Simulation summary

La1 Pd2 Zn2 (I4/mmm, No. 139) | DFT-HSE06 | lowest q = 0 optical phonon frequency ν_opt (minus sign if imaginary): 78.29 cm-1
F1 S1 Sc1 (P6_3/mmc, No. 194) | DFT-PBEsol | average volume per atom: 14.2 A^3/atom
I4 Na2 Pb1 (Imma, No. 74), Imma-ordered, unlike-pair fraction 62% | DFT-PBEsol | electron effective mass m*: 0.18 m0
Ca3 O6 Se1 (R-3, No. 148) | WC | average volume per atom: 12.4 A^3/atom
Cd1 Ga2 Sc2 (P4/mbm, No. 127) | BEEF-vdW (remark: doubtful: it relaxed to a cell whose proportions differ from the given one's by over 8%) | enthalpy of formation: -0.48 eV/atom
Pt4 Sb4 Zr3 (I-42m, No. 121) | PET-OMat-S (machine-learned potential) | enthalpy of formation: -0.86 eV/atom
Hf3Mn2Ag (P4/mmm) | r²SCAN+rVV10 | average volume per atom: 16.8 A^3/atom
In1 La2 Pd4 Pt2 (C2/m, No. 12) | PET-OMat-S (machine-learned potential) | enthalpy of formation: -0.80 eV/atom
Ba1 Pb1 Rh1 Sr1 (R3m, No. 160), with the lattice vectors of BaSrRhGe | LAK | theoretical bandgap: 0.00 eV
delafossite CuGaO2 (R-3m) | GLLB-SC | theoretical bandgap: 2.09 eV; vs expt.: band gap = 2.55 eV (powder, optical absorption)
Co1 Ti5 (Cmmm, No. 65) | DFT-PBEsol | enthalpy of formation: -0.12 eV/atom
SrBiFeZrO6 (R3) | DFT-PBEsol (remark: not the ground state) | enthalpy of formation: -2.27 eV/atom